Calculated properties

Crystal, Space group, System, Functional, Result, experiment
SrBaNF, R3m, -, PBE+SOC, average volume per atom 21.5 A^3/atom, -
Cr3AlB4, Pmmm, -, GGA-PBE, average volume per atom 8.7 A^3/atom, volume = 8.83 Å³/atom (diffraction)
Cu2GaAlO4, P-3m1, +1.2% biaxial strain in the (0001) plane, GGA-PBEsol, strain energy Es 2.595 meV atom⁻¹; average of the two in-plane principal stresses (tension taken as positive) 3.546 GPa, -
As2Te3, -, "sheet, +1.5% uniaxial strain along a shortest lattice vector, other dimensions held", GGA-PBEsol, computed bandgap 0.56 eV, -